BaPd5 (P6/mmm): theory against experiment

Lattice constant a: calculated: r2SCAN 5.543 Å; LDA 5.434 Å; PBEsol 5.468 Å | measured: 5.503 Å (powder X-ray diffraction); 5.54 Å (CaCu5 type, X-ray powder diffraction); 5.49 Å (quoted from Pearson's handbooks)
Density: calculated: PBEsol 9.91 g/cm³; LDA 10.13 g/cm³; r2SCAN 9.58 g/cm³; PBE 9.35 g/cm³; BEEF-vdW 9.04 g/cm³ | measured: 9.66 g/cm³ (CaCu5 type, X-ray density, X-ray powder diffraction)
Lattice constant c: calculated: PBEsol 4.328 Å; r2SCAN 4.36 Å; LDA 4.292 Å | measured: 4.351 Å (powder X-ray diffraction); 4.33 Å (CaCu5 type, X-ray powder diffraction); 4.34 Å (quoted from Pearson's handbooks)